First-principles data

DFT (r2SCAN) gives cubic CoMoMg (F-43m, No. 216) a volume per atom of 15.7 Å^3/atom.

DFT (r2SCAN) gives Ba3GaTiN4 (Cmcm) (remark: the magnetic order is undecided) a total magnetic moment per atom of 0.08 Bohr magnetons per atom.

DFT (r2SCAN) predicts that trigonal Be4CaCN2 (P-3m1, No. 164) has a G-modulus of 100 GPa and a Young's modulus of elasticity of 251 GPa.

r2SCAN+rVV10 gives triclinic AlBi2O5 (P1, No. 1) a volume per atom of 13.0 Å^3/atom.

DFT-PBEsol gives hexagonal Tm2Te (P63/mmc, No. 194) a volume per atom of 28.8 Å^3/atom.

DFT (r2SCAN) predicts that the cubic AgRbF3(210) surface (Pm-3m, No. 221) has a surface energy σ of 0.47 J/m^2.

r2SCAN+rVV10 predicts that tetragonal Ru2TiO7 (P42/mnm, No. 136) has a calculated Eg of 0.05 eV.

hybrid DFT (HSE06) predicts that monoclinic OsMg2TlO6 (C2, No. 5) has a calculated Eg of 2.18 eV.

r2SCAN+rVV10 gives TaC2O6 (P-4) a calculated Eg^dir of 3.59 eV.

hybrid DFT (HSE06) gives triclinic ordered Ga0.5Al1.5O3 (P-1, No. 2) a calculated Eg^dir of 5.98 eV and a calculated E_gap with SO coupling of 5.81 eV. In experiments on Ga0.5Al1.5O3 (alloy, R-3c), the band gap is 7.88 eV (film, XPS energy-loss onset).

r2SCAN+rVV10 predicts that orthorhombic SnSb2O7 (C2221, No. 20) has a theoretical density of 6.80 g/cm³, a ΔE vs. competing phases of 9 meV/atom and a cohesion energy of 4.52 eV atom⁻¹.

r2SCAN+rVV10 predicts that CuTaF8 (P21/c) has an E_form of -2.76 eV atom⁻¹.